Simulation summary

tetragonal HfTa2Ru3 in No. 123 by DFT-PBEsol => theoretical band gap 0.0 eV
orthorhombic LuGeNO2 in No. 74, at the lattice parameters of LaGeNO2 by DFT (r2SCAN) (remark: without LO-TO splitting) => highest-frequency Γ mode without LO–TO splitting 657 cm^-1
body-centered cubic vanadium, -1.5% uniaxial strain parallel to [111] by DFT (r2SCAN) => ⟨v_F⟩ 4.119 10⁵ m/s, polarization-averaged intraband plasma energy 8.214 eV, ab-plane unscreened plasma frequency 8.212 eV, c-axis unscreened plasma energy 8.219 eV, orientation-averaged ρλ product 3.515 10⁻¹⁶ Ω m², ρ_0λ within the basal plane 3.495 10⁻¹⁶ Ω m²; vs expt.: unstrained V (Im-3m): plasma energy 5.29 eV (from infrared Drude fit, optical), plasma energy 4.92 eV (from infrared Drude fit, optical), plasma energy 4.9 eV (295 K, Drude fit)
tetragonal Pb4SeTe3 in No. 123 by DFT-PBEsol => theoretical band gap 0.2 eV